According to HSE06 hybrid DFT, In3N4Sc (space group R3m, rhombohedral) has a calculated lowest direct bandgap of 1.353 eV.
At the rev-vdW-DF2 level, H2SSn2 (space group C2/m, monoclinic) (remark: doubtful) shows a calculated lowest direct bandgap of 0.989 eV.
At the PBE+D3(BJ) level, Cd3S4Zn (space group Cm, monoclinic) (uniaxially strained by +2% along [001]) shows a cell volume per atom of 24.0 Å3/atom.
According to GW (G₀W₀@PBE), vacancy-ordered double perovskite Cl6Rb2Te ((001) biaxial strain, ε = -3.6%) has a calculated lowest direct bandgap of 4.459 eV.
At the r2SCAN meta-GGA level, BO4V (space group I-4, tetragonal) (+1.6% uniaxial deformation along [110], cell otherwise fixed) shows a calculated VBM–CBM gap of 3.20 eV.
According to HSE06@PBE, AlAs2Ga2Sb (space group Cm, monoclinic) ((001) biaxial strain, ε = -2%) has a calculated lowest direct bandgap of 1.336 eV.
At the r2SCAN meta-GGA level, Hg2La (space group P6/mmm, hexagonal) shows a softest optical mode frequency at q = 0 (negative if unstable) of 43.35 cm^-1.
Measurements on unstrained GaN (sphalerite, F-43m) find a band gap of 3.27 eV. According to GW (G₀W₀@PBE), beta-GaN (+2.4% uniaxial deformation along [001], cell otherwise fixed) has a calculated lowest direct bandgap of 2.170 eV.
When O2Si (P3221) is measured, the bulk modulus is 37 GPa (quartz, adiabatic). According to non-SCC DFTB (tight binding), low quartz (O2Si) has a bulk modulus B of 25 GPa.
According to DFT (PBEsol), hcp La (space group P6_3/mmc, hexagonal) ((0001) biaxial strain, ε = -0.8%) has an out-of-plane strain ε_⊥ for the (0001) orientation of 0.521 %.
At the rigid-ion Morse (force field) level, MgO6Si2Zn (space group Cm, monoclinic) ((100) biaxial strain, ε = +1%) shows a strain energy of 1.776 meV atom⁻¹ and a mean in-plane stress σ_∥ (positive = tensile) of 2.832 GPa.
Experimentally, BiFeO3 (R3c) has an ordered moment of 3.9 μB (for Fe, give or take 0.2, including the spin that spreads onto neighbouring oxygen, at 5 K, by inelastic neutron scattering, on a single crystal). According to DFT (PBEsol), rhombohedral BiFeO3 (space group R3c) has a maximum site-projected spin moment of 3.456 Bohr magnetons.
At the DFT (PBE) level, Sr2TiRuO6 (space group P4/mmm) (+4.5% shear strain between [100] and [001]) shows a mean NN distance of 2.113 Å, a shortest Sr nearest-neighbour distance of 2.719 Å and a longest Sr–neighbour distance in the first coordination sphere of 2.903 Å.
According to DFT-LDA, Mo3Nb (space group Cmmm, orthorhombic) (uniaxially strained by -1% along [010]) has an average DOS within approximately ±0.2 eV of the Fermi level of 0.520 states/eV per atom and an average electron speed at the Fermi level of 7.059 10⁵ m/s.
At the GFN1-xTB (tight binding) level, AsBi5Se3Te3 (space group P3m1, trigonal) (remark: without LO-TO splitting) shows a highest-frequency Γ mode without LO–TO splitting of 224 cm^-1.
At the PET-MAD-S 1.6+D3(BJ) (machine-learned potential) level, Al2Li2Se3Te (space group C2, monoclinic) shows a softest optical mode frequency at q = 0 (negative if unstable) of 69.55 cm^-1.
According to DFT (PBEsol), a nanosheet of InTe has an electron affinity χ of 3.87 eV.
At the DFT-LDA level, BN (space group Fmm2, orthorhombic) shows a softest optical mode frequency at q = 0 (negative if unstable) of 754.9 cm^-1.
At the DFT (PBE) level, CdIn (space group P-6m2) (remark: doubtful) shows an average electron speed at the Fermi level of 12.66 10⁵ m/s.
According to rigid-ion Morse (force field), CuFeSn2O6 (space group R3) (remark: without LO-TO splitting) has a highest-frequency Γ mode without LO–TO splitting of 794 cm^-1.
According to DFT-LDA, layered Li2MnO3 (remark: doubtful) has a m_h* (harmonic average over directions) of 3.405 m_e.
According to r2SCAN meta-GGA, Cd2Hg2SeTe3 (space group R3m) has a calculated VBM–CBM gap of 0.00 eV.
According to GFN1-xTB (tight binding), MoS8W3 (space group Imm2, orthorhombic) (uniaxially strained by -2% along [100]) has an effective mass of electrons of 1.11 m_e.
According to r2SCAN meta-GGA, Fe2GeO4 (space group Fd-3m, cubic) ((110) biaxial strain, ε = +1.2%) has a net magnetization of 1.14 μB/atom.